DFT results

Q: What does r2SCAN give for a neutral Bi vacancy in Na3Au2Bi3 (Cmcm) (Bi-rich)?
A: The formation energy is 0.7 eV.

Task: estimate the r2SCAN result for the (0001) face of trigonal Rh₂AlGe₂ (rhodium aluminum germanide) (P3̄m1, trigonal).
Answer: surface energy 1.0 J/m2

Task: estimate the DD-r2SCANH with spin-orbit coupling result for tetragonal NaInSnSe₄ (sodium indium tin selenide) (I4̄, tetragonal).
Answer: DD-r2SCANH minimum direct gap minus fundamental gap 0.00 eV

Q: What does r2SCAN+rVV10 give for monoclinic zinc metasilicate pyroxene?
A: The enthalpy of formation is -2.5 eV/atom.
In the lab, it shows a formation enthalpy of -1262 kJ/mol, or -2.616 eV/atom (monoclinic, 298 K).

Task: estimate the HSE06 with spin-orbit coupling result for Al2SbP (I-42d).
Answer: overall uniaxial spin fraction at the valence band maximum in HSE06 50 %, CBM spin splitting (HSE06) 0.000 meV, HSE06 k-linear spin-splitting coefficient at the CBM 0.01 eV Å, Rashba contribution to the spin texture at the conduction band edge (HSE06) 0.00 %, valley splitting energy at the top of the valence band with the HSE06 hybrid functional 0.000 meV and HSE06+SOC band gap indirectness (E_dir − Eg) 0.00 eV

Q: What does r2SCAN+rVV10 give for orthorhombic Y-Ir-Cu compound YIrCu (Pnma, orthorhombic)?
A: The shear modulus G is 40 GPa and the Young's modulus (Y) is 109 GPa.

Q: What does BEEF-vdW, on RPBE's structures give for the (001) face of tetragonal Ti₈N₅ (titanium nitride) (P4̄m2, tetragonal)?
A: The BEEF-vdW hydrogen adsorption energy E_ads is -0.67 eV.

Q: What does r2SCAN give for orthorhombic Ru-Ir compound RuIr₅ (Cmmm, orthorhombic)?
A: The enthalpy of formation is 0.0 eV/atom.

Task: estimate the r2SCAN result for the (101) face of tetragonal Li₂SnN₂ (lithium tin nitride) (I4̄2d, tetragonal).
Answer: IP 3.4 eV

Q: What does HSEsol give for orthorhombic CsCuSe (cesium copper selenide) (Pmma, orthorhombic)?
A: The enthalpy of formation is -0.8 eV/atom.

Task: estimate the r2SCAN result for the (010) face of orthorhombic CsBaFe₄As₄ (cesium barium iron arsenide) (Cmmm, orthorhombic).
Answer: workfunction 2.0 eV

Q: What does r2SCAN+rVV10 give for rhombohedral Bi₃Sb (bismuth antimonide) (R3m, rhombohedral)?
A: The bulk modulus K is 36 GPa.

Q: What does r2SCAN give for interstitial chlorine (Clᵢ) in L12 hafnium trialuminide (Pm3̄m, cubic)?
A: The Cl–host binding energy for a single guest atom is -3.78 eV, the relaxation volume of one Cl interstitial is 27.9 Å3 and the change in total magnetic moment of the cell on adding one Cl atom is 0.00 Bohr magnetons.

Q: What does r2SCAN+rVV10 give for BaCu2GeSe4 (P3121)?
A: The mass density is 5.51 g/cm3, the energy relative to the most stable decomposition products is 10 meV atom⁻¹ and the cohesive energy is 4.01 eV/atom.
Experiment gives BaCu2GeSe4 (trigonal, P31) a density of 5.451 g/cm³ (from X-ray cell).

Q: What does r2SCAN give for monoclinic In₃Se₂S₂ (C2/m, monoclinic)?
A: The mass density is 5.60 g/cm3, the energy relative to the most stable decomposition products is 54 meV atom⁻¹, the cohesive energy is 3.26 eV/atom and the DOS at EF is 0.17 per eV per atom.

Q: What does HSE06 give for rhombohedral Mg₄ZnO₅ (magnesium zinc oxide) (R3̄m, rhombohedral)?
A: The volume is 9 Å³ per atom.

Q: What does r2SCAN give for tetragonal niobium monoarsenide (I4₁md, tetragonal)?
A: The computed band gap Eg is 0.0 eV.
Experimentally, NbAs (I41md) has a band gap of 0 eV (a metal, no gap).

Q: What does HSE06 give for tetragonal CaGeN (P4/nmm, tetragonal)?
A: The computed band gap Eg is 0.0 eV.

Q: What does r2SCAN give for interstitial fluorine (Fᵢ) in rhombohedral InGaO₂ (indium gallium oxide) (R3̄m, rhombohedral) (remark: with one O atom pushed out of its site)?
A: The relaxation volume of one F interstitial is 15.6 Å3.

Q: What does HSE06 (on a learned potential's structures, which DFT didn't relax again where its forces were small, with any size correction from that potential's own relaxations, and in HSE06's lattice) give for hexagonal BaTiO3 (P63/mmc)?
A: The Em(V_O) along the lowest-barrier path (HSE06) is 1.44 eV.

Q: What does HSEsol give for tetragonal MgHg₂Cd₂Te₅ (magnesium mercury cadmium telluride) (I4̄m2, tetragonal)?
A: The computed band gap Eg is 1.0 eV.

Q: What does r2SCAN give for a neutral missing nitrogen atom (v(N)) in orthorhombic Al₅O₃N₃ (Pmm2, orthorhombic) (N-rich regime)?
A: The formation energy is 5.9 eV.

Q: What does r2SCAN give for cubic V-Fe-Be compound VFe₂Be (Fm3̄m, cubic)?
A: The net magnetization is 0.2 Bohr magnetons per atom.

Task: estimate the r2SCAN result for cubic Zr₄BN₃ (Pm3̄m, cubic).
Answer: enthalpy of formation -1.7 eV/atom

Task: estimate the r2SCAN result for tetragonal Ti₈ON₄ (P4̄m2, tetragonal).
Answer: enthalpy of formation -1.7 eV/atom

Task: estimate the the study of adsorption in HSE06+D4 (starting from r2SCAN+rVV10's structures) result for the (116) face of tetragonal In₂AlAs₃ (indium aluminum arsenide) (I4̄m2, tetragonal).
Answer: E_ads(O) from HSE06+D4 0.27 eV, E_ads(S) from HSE06+D4 -0.29 eV and E_ads(O) − E_ads(S) (HSE06+D4) 0.557 eV

Task: estimate the vdW-DF3-opt2 result for monoclinic MgZn₂Te₃ (magnesium zinc telluride) (Cc, monoclinic).
Answer: net magnetization 0.0 Bohr magnetons per atom

Task: estimate the r2SCAN+rVV10 result for the (011) face of monoclinic Y₂OS₂ (P2₁/c, monoclinic) (remark: about 0.7 eV more on a face of like energy).
Answer: electron affinity at the semilocal level 2.76 eV and ionisation energy I at the semilocal level 5.67 eV

Q: What does r2SCAN give for inverse spinel dizinc stannate (Imma, orthorhombic)?
A: The hydrogenic donor binding energy is 33.1 meV, the effective Bohr radius of a hydrogenic donor is 19.7 Å and the static relative permittivity εr screening a point charge is 10.9.

Q: What does r2SCAN give for orthorhombic RbDy₂Ag₃Te₅ (rubidium dysprosium silver telluride) (Cmcm, orthorhombic)?
A: The enthalpy of formation is -1.0 eV/atom.

Task: estimate the r2SCAN result for trigonal scandium trichloride (P3̄1m, trigonal).
Answer: mass density 2.28 g/cm3 and cohesive energy 4.42 eV/atom
Measurements on ScCl3 (D0_5 type, R-3) find a density of 2.39 g/cm³. Measurements on ScCl3 (R-3) find a cohesive energy of 4.45 eV per atom (heats of formation).

Task: estimate the r2SCAN result for orthorhombic Hf-Co-Ni compound Hf₂Co₃Ni₄ (Fmmm, orthorhombic).
Answer: enthalpy of formation -0.3 eV/atom